DFT results

Q: What does DFT (LDA) give for L21 AlTiCo2?
A: The Co spin magnetic moment ms is 0.32 Bohr magnetons.
In the lab, it shows an ordered moment of 0.35 μB (for Co).

Task: estimate the B3LYP result for Ga3Co (space group P42/mnm).
Answer: Co spin magnetic moment ms 0.00 Bohr magnetons

Task: estimate the PBE0 result for CoP (space group Pnma).
Answer: Co spin magnetic moment ms 0.38 Bohr magnetons

Task: estimate the DFT-PBEsol result for Heusler Co2FeGe (space group Fm-3m).
Answer: Co spin magnetic moment ms 1.33 Bohr magnetons and Fe spin magnetic moment ms 2.75 Bohr magnetons
Experimentally, it has an ordered moment of 2.56 μB (for Fe, 5 K, powder neutron diffraction).

Q: What does PBE+D3 give for CoPt3 (space group Pm-3m)?
A: The Co spin magnetic moment ms is 1.95 Bohr magnetons and the Pt spin magnetic moment ms is 0.32 Bohr magnetons.
Experiment gives CoPt3 (Pm-3m) an ordered moment of 1.64 μB (L1_2 ordered, for Co, bulk, chemically ordered, polarized neutron scattering) and an ordered moment of 0.26 μB (for Pt, polarized neutron diffraction).

Q: What does PBE+D3 give for cubic CoSe2?
A: The Co spin magnetic moment ms is 0.68 Bohr magnetons.

Q: What does AM05 give for cubic perovskite CoRbF3?
A: The Co spin magnetic moment ms is 2.47 Bohr magnetons.
Experimentally, CoRbF3 (phase not stated) has an ordered moment of 3 μB (for Co, 4.2 K).

Task: estimate the PBEsol with its own U and V result for Cu2CoSnS4 (space group I-42m) (on the r2SCAN structure).
Answer: Co spin magnetic moment ms 2.46 Bohr magnetons

Task: estimate the hybrid DFT (HSE06) result for CoSb2O6 (space group P42/mnm).
Answer: Co spin magnetic moment ms 2.63 Bohr magnetons
In the lab, it shows an ordered moment of 3.3 μB (for Co, give or take 0.2, extrapolated to 0 K, by neutron diffraction).

Task: estimate the vdW-DF2 result for CoBr2 (space group P-3m1).
Answer: Co spin magnetic moment ms 2.46 Bohr magnetons
As measured, CoBr2 (P-3m1) has an ordered moment of 2.86 μB (for Co, 4.2 K).

Q: What does r²SCAN+D4 give for hcp Co (space group P63/mmc)?
A: The Co spin magnetic moment ms is 1.88 Bohr magnetons.
Measurements on it find an ordered moment of 1.71 μB (powder, for Co).